DFT results

Task: estimate the GW (G₀W₀@PBE) result for hexagonal gallium(III) nitride (+2% [0001] uniaxial strain).
Answer: calculated band gap 2.90 eV
As measured, unstrained GaN (P63mc) has a band gap of 3.34 eV.

Q: What does AM05 give for C2 Ge1 Zr1 [P63mc, hexagonal] (6 GPa)?
A: The calculated band gap is 1.01 eV.